Computed values

## B1 chromium mononitride
PBE results
remark: not the ground state
density of states within about 0.2 eV of the Fermi energy: 1.124 states/eV per atom
avg. Fermi velocity vF: 2.131 10⁵ m/s
spin polarization P close to the Fermi level: 73.30 %
shear modulus (VRH average): 105.3 GPa
Young's modulus (Voigt–Reuss–Hill average): 270.1 GPa
c11: 378.7 GPa
experiment: Young's modulus 400 GPa (B1-NaCl); CrN (Fm-3m): C11 540 GPa (film, X-ray diffraction strain analysis of a polycrystalline coating)

## In2CdGeO6 (space group P-6m2), in the unit cell of CuIn2GeO6
r2SCAN results
density of states within about 0.2 eV of the Fermi energy: 0.064 states/eV per atom

## CaZnAsI (space group Pmm2)
PBEsol results
crystal density: 3.763 g/cm3
⟨dNN⟩: 2.648 Å
lattice constant a: 4.283 Å
cell length b: 4.770 Å
c: 6.637 Å
average distance from the Ca site to its 4 nearest neighbors: 2.940 Å

## cubic silver(I) oxide (space group Pn-3m)
PBEsol results
average volume per atom: 17.3 Å³/atom
experiment: volume 17.98 Å³/atom (diffraction)

## zinc-blende GaP (space group F-43m), -1% biaxial strain in the (001) plane
HSE06@PBE results
calculated lowest direct bandgap: 2.521 eV
experiment: unstrained GaP (F-43m): smallest direct gap 2.8 eV

## silicon carbide (space group P3m1)
TASK results
calculated Eg: 2.43 eV
experiment: SiC (4H, P63mc): band gap 3.2 eV (indirect)

## TaPbSe2 (space group P-6m2), -1% uniaxial strain along [11-20]
PBE results
density of states within about 0.2 eV of the Fermi energy: 0.398 states/eV per atom
avg. Fermi velocity vF: 5.080 10⁵ m/s
tension-positive uniaxial stress: -1.145 GPa

## Ni2PtMn (space group Pmmm)
SevenNet-l3i5 (machine-learned potential) results
remark: not the ground state; without LO-TO splitting
highest phonon wavenumber at q = 0 (without LO–TO splitting): 246 1/cm

## sodium metastannate (space group Cmcm)
PBEsol results
crystal density: 3.966 g/cm3
⟨dNN⟩: 2.068 Å
lattice constant a: 11.81 Å
cell length b: 6.733 Å
c: 4.480 Å
average distance from the Sn site to its 4 nearest neighbors: 2.043 Å

## Cu3AsSe4 (space group I-42m), (001) in-plane biaxial strain of -1%
LDA results
density of states within about 0.2 eV of the Fermi energy: 0.304 states/eV per atom
elastic strain energy: 1.030 meV per atom
average in-plane stress (tensile positive): -0.782 GPa

## GeSiO4 (space group Cmmm), +1% strain applied along the [100] axis
WC results
calculated Eg: 2.59 eV

## yttrium borate (space group Pm-3m)
MACE-MPA-0 (machine-learned potential) results
longitudinal sound speed in the polycrystalline material: 8.685 km/s
transverse sound velocity vt of the polycrystalline aggregate: 5.069 km/s
θD from the mean sound velocity: 817.4 K

## FeMnB2 (space group Pmc21)
PBEsol results
average volume per atom: 8.0 Å³/atom

## MgZnSSe (space group P3m1), -1.5% biaxial strain in the (0001) plane
PBE results
remark: without LO-TO splitting
highest phonon wavenumber at q = 0 (without LO–TO splitting): 339 1/cm

## SiSSe (space group P3m1)
PBE0 results
calculated Eg: 2.11 eV

## CdCl2-type nickel(II) chloride (space group R-3m), (0001) in-plane biaxial strain of -1%
HSE06 results
calculated Eg: 3.98 eV
experiment: unstrained NiCl2 (R-3m): band gap 4.7 eV

## IGZO (space group R3m), under biaxial strain of +1.5% in the (0001) plane, other dimensions fixed
PET-OMAD-S (machine-learned potential) results
elastic strain energy: 5.930 meV per atom
average in-plane stress (tensile positive): 5.256 GPa

## Mn4Te3Se (space group R-3m), +0.75% strain applied along the [0001] axis
PBE results
largest on-site spin moment: 4.417 Bohr magnetons

## GaIn3SbAs3 (space group Pm), (001) in-plane biaxial strain of -2.25%
PET-OMat-S (machine-learned potential) results
average volume per atom: 29.0 Å³/atom

## HfTiCN (space group R3m), +2.4% strain applied along the [1-100] axis
PBE results
average volume per atom: 11.2 Å³/atom

## Mo2WTaC4 (space group P-6m2), -3% strain applied along the [1-100] axis
PET-OMat-S (machine-learned potential) results
elastic strain energy: 4.750 meV per atom
tension-positive uniaxial stress: -4.379 GPa

## InCu (space group R-3m), in the unit cell of AuIn
revPBE results
density of states within about 0.2 eV of the Fermi energy: 0.427 states/eV per atom
avg. Fermi velocity vF: 11.62 10⁵ m/s

## KInF4 (space group I-4m2)
PBE results
remark: doubtful
harmonic mean of the directional hole effective masses: 4.575 m_e

## zinc-blende boron phosphide (space group F-43m), (111) in-plane biaxial strain of -3%
GFN1-xTB (tight binding) results
elastic strain energy: 29.83 meV per atom
average in-plane stress (tensile positive): -14.06 GPa